Simulation summary

| Compound | Symmetry | Case | experimental value | Theory | Remark | Result |
|---|---|---|---|---|---|---|
| CO2 | P42/mnm, #136 | - | CO2 (Pa-3): volume = 14.82 Å³/atom (150 K, diffraction) | DFT (LDA) | - | cell volume per atom 11.4 Å³/atom |
| Ni2W | Cmcm, #63 | -1% biaxial strain in the (001) plane | - | MACE-MPA-0 (machine-learned potential) | - | strain energy per atom 3.572 meV/atom; average in-plane normal stress (+ tensile, − compressive) -4.614 GPa |
| Nb6Ta | I4/mmm, #139 | +2.4% biaxial strain in the (001) plane | - | DFT-r2SCAN | doubtful | strain energy per atom 13.22 meV/atom |
| MgMn3Hg2Te6 | C2 | - | - | PET-OMat-S (machine-learned potential) | - | formation enthalpy -0.25 eV/atom |
| antiperovskite Li3SeH | - | +0.5% biaxial strain in the (111) plane | - | PET-OMat-S+D3(BJ) (machine-learned potential) | - | strain energy per atom 0.204 meV/atom; average in-plane normal stress (+ tensile, − compressive) 0.571 GPa |
| AuNa4I2Cl | P-1, #2 | - | - | PBEsol+D3 | doubtful: it includes the strain energy of another functional's geometry | formation enthalpy -1.30 eV/atom |
| ordered ZrBr2.5Cl0.5 | Amm2, #38 | - | - | r2SCAN+D3(BJ) | - | cell volume per atom 30.5 Å³/atom |
| CsAg2TlSe2 | P-3m1 | - | - | DFT-PBEsol | - | bulk modulus K 37 GPa |
| SrV2MoO8 | C2/m | -2.25% biaxial strain in the (010) plane | - | mTASK | - | max. atomic spin moment m_s 1.550 μ_B |
| Sc3Zr3MnSb2 | P-62m | - | - | DFT-PBEsol | - | a 7.699 Å; cell parameter along the c axis 3.702 Å; ρ 6.179 g/cm^3; mean nearest-neighbour distance 2.824 Å; shortest Mn nearest-neighbour distance 2.600 Å; maximum first-shell Mn–neighbour separation r_max 2.600 Å |
| hexagonal diamond Si | P63/mmc | - | band gap = 1.2 eV (4-layer polytype, optical transmission) | sX-LDA | - | theoretical electronic band gap 0.65 eV |
| NiPtHf2Si4 | Pm, #6 | - | - | DFT-PBEsol | - | near-Fermi-level density of states (DOS, window half-width ≈ 0.2 eV) 0.285 states/eV per atom |
| ordered Ge0.75Si0.25 | P21/m, #11 | +1% biaxial strain in the (001) plane | - | CHGNet 0.3.0 (machine-learned potential) | - | cell volume per atom 23.0 Å³/atom |
| ZrScP2 | P4/mmm, #123 | - | - | DFT-HSE06 | - | theoretical electronic band gap 0.00 eV |
| SnTi | P63/mmc, #194 | - | - | DFT-PBEsol | doubtful | average v_F 2.815 10⁵ m/s |
| PbBaAs | P21/m, #11 | on the lattice of BaSbAs | - | AM05 | - | theoretical electronic band gap 0.00 eV |
| InGa6As3Sb4 | R3m | - | - | PET-OMat-S (machine-learned potential) | - | cell volume per atom 28.2 Å³/atom |
| Sc6S2OSe6 | Imm2, #44 | -1.2% biaxial strain in the (001) plane | - | DFT-HSE06 | - | cell volume per atom 31.8 Å³/atom |
| AuCu2Li | I-4m2 | +2.4% biaxial strain in the (110) plane | - | PET-OMAD-S (machine-learned potential) | - | strain energy per atom 8.338 meV/atom; average in-plane normal stress (+ tensile, − compressive) 4.254 GPa |
| InCd2Ag3Ba3Ge6 | F222, #22 | +2.25% shear strain between [010] and [100] | - | PET-MAD-S 1.6 (machine-learned potential) | - | strain energy per atom 1.656 meV/atom; shear stress τ 0.952 GPa |
| Mg2BeSe2Te | P3m1, #156 | - | - | DFT-r2SCAN | - | formation enthalpy -1.12 eV/atom |
| ZnPt5Co4 | P4/mmm, #123 | - | - | DFT (LDA) | doubtful | MAE per atom (> 0 for easy axis) 0.164 meV/atom; MAE density (easy axis if positive) 2.046 MJ/m³ |
| ScV2Ga4 | I4/mmm | - | - | MACE-MPA-0 (machine-learned potential) | - | VRH shear modulus G 64.54 GPa; aggregate Young's modulus Y (VRH) 164.3 GPa; C11 200.3 GPa; C12 120.3 GPa; C13 64.27 GPa; C33 194.7 GPa |
| TiMnO4 | P21/c | - | - | DFT-PBEsol | doubtful | m_h* (harmonic average over directions) 1.824 mₑ |